DFT results

Q: What does DFT (LDA) give for Ag₄Zn₂InGa (Cmmm, No. 65)?
A: The electronic density of states near the Fermi level (within about 0.2 eV) is 0.295 states/eV per atom.

Measurements on CoAs2 (P21/c) find a volume of 15.42 Å³/atom (diffraction).
Task: estimate the DFT-r2SCAN result for clinosafflorite (cobalt diarsenide).
Answer: V/N 15.3 Å3/atom

Task: estimate the DFT-PBEsol result for NbTi₂C₂N (P3m1, No. 156) (lattice parameters set to HfTi₂C₂N values).
Answer: calculated band gap 0.00 eV

Q: What does DFT-PBEsol give for PbAg₂SiS₃Se (P1, No. 1)?
A: The conduction-band effective mass is 0.50 mₑ.

Q: What does DFT-PBEsol give for ordered Ga₀.₅Al₀.₅N (P4/nmm, No. 129) ([110], [001] shear strain component = +3%)?
A: The min. optical phonon freq. at Γ (imag. as negative) is 156.4 1/cm, the average lattice thermal conductivity at 300 K is 17.18 W/m·K, the in-plane (⊥ c) lattice thermal conductivity at 300 K is 19.42 W/m·K, the κL along the c axis at 300 K is 12.70 W/m·K and the average lattice thermal conductivity of the isotopically pure crystal at 300 K is 17.25 W/m·K.

Task: estimate the DFT-PBEsol result for RbTlO2 (R-3m).
Answer: min. optical phonon freq. at Γ (imag. as negative) 71.60 1/cm, average lattice thermal conductivity at 300 K 4.007 W/m·K, in-plane (⊥ c) lattice thermal conductivity at 300 K 4.573 W/m·K, κL along the c axis at 300 K 2.876 W/m·K and average lattice thermal conductivity of the isotopically pure crystal at 300 K 4.027 W/m·K

Q: What does rVV10 give for HfPt₃S₈ (P-3m1, No. 164) ((0001)-plane biaxial strain: +3%, cell clamped out of plane) (remark: without LO-TO splitting)?
A: The highest Γ-point phonon frequency is 308 1/cm.

Task: estimate the DFT-r2SCAN result for Be₂Zn₂TeS₃ (Cm, No. 8) (remark: doubtful).
Answer: conduction-band effective mass 0.28 mₑ